| formula | space group | functional | theoretical band-gap energy [eV] | measured |
|---|---|---|---|---|
| FeAl(AsO4)2 | C2/m, no. 12 | r2SCAN+U | 2.35 | - |
| rubidium copper hafnium telluride (Rb2Cu2HfTe4) | P42/mcm, no. 132 | HSE06 hybrid DFT | 2.05 | - |
| ZnAlPS | Pmn21, no. 31 | HSE06 hybrid DFT | 2.93 | - |
| Bi4Si3O12 (bismuth orthosilicate) | I-43d, no. 220 | DD-r2SCANH with spin-orbit coupling | 5.82 | optical gap 4.35 eV (single crystal, transmission cut-off wavelength) |
| TaSbO4F2 | P32, no. 145 | HSE06 hybrid DFT | 5.06 | - |
| ZnSbO3Cl | R-3 | r2SCAN+rVV10 | 0.89 | - |
| copper technetium oxide (CuTcO4) | I41/a, no. 88 | HSE06 hybrid DFT | 0.88 | - |
| BiGaHf2Ti4O16 | P2/c, no. 13 | G0W0 with spin-orbit coupling | 3.35 | - |